With r2SCAN+rVV10, we obtain for Ca<sub>3</sub>SiO (space group C2/c) an atomic volume of 27.6 Å^3/atom. In the lab, Ca3SiO (Pnma) shows a volume of 20.98 Å³/atom (diffraction).
With r2SCAN+rVV10, we obtain for KY<sub>2</sub>PaO<sub>6</sub> (space group P-3m1) an atomic volume of 14.4 Å^3/atom.
With r2SCANh, we obtain for orthorhombic antiperovskite Ba<sub>3</sub>GeO an atomic volume of 31.1 Å^3/atom.
With r2SCAN+rVV10, we obtain for La4As3H3 (space group I-43d) an atomic volume of 20.0 Å^3/atom.
Calculations on Mg<sub>7</sub>PtMo<sub>16</sub>O<sub>56</sub> (space group P1) with HSE06 yield an atomic volume of 16.3 Å^3/atom.
With r2SCAN+rVV10, we obtain for BaYbS2 (space group R-3m) an atomic volume of 26.3 Å^3/atom.
Calculations on GaV(P<sub>2</sub>O<sub>7</sub>)<sub>2</sub> (space group P2<sub>1</sub>) with r2SCAN+rVV10 yield an atomic volume of 11.7 Å^3/atom.
With HSE06+D3, we obtain for LiAlSn<sub>2</sub>S<sub>4</sub> (space group P-1) an atomic volume of 21.5 Å^3/atom.
Calculations on Ge<sub>3</sub>Si (space group I-42d) with HSE06 yield an atomic volume of 22.1 Å^3/atom.
With r2SCAN+rVV10, we obtain for Cs<sub>7</sub>CaTe<sub>5</sub>F<sub>23</sub> (space group P-1) an atomic volume of 23.2 Å^3/atom.
Calculations on Ti<sub>2</sub>VFe<sub>6</sub>AlSi<sub>2</sub> (space group Immm) with r2SCAN+rVV10 yield an atomic volume of 11.2 Å^3/atom.
Calculations on Rb<sub>3</sub>As<sub>2</sub>Cl<sub>9</sub> (space group P-3m1) with r2SCAN+rVV10 yield an atomic volume of 27.6 Å^3/atom.